Compound  Symmetry  Case  Theory  Cell volume per atom [Å^3/atom]  experiment
ZnHgBe2S4  Cm  -  PBEsol  18.0  -
In3PtMn2  P4/mmm  -  MACE-MPA-0 (machine-learned potential)  17.9  -
Nb5Se4  I4/m  (110) biaxial strain, ε = +2%  PBEsol  18.8  -
C7H8N2O2  P-1  -  LDA  8.5  volume = 10.10 Å³/atom (223 K, diffraction)
Al3Ni2Ru  P-3m1  -  HISS  12.1  -
SnMn3Sc8N2  Amm2  -  PET-OMat-S (machine-learned potential)  19.2  -
ZrPt2Se4Te2  P3m1  -  rev-vdW-DF2  23.6  -
La2Te2HF  P-6m2  -  PBEsol  22.6  -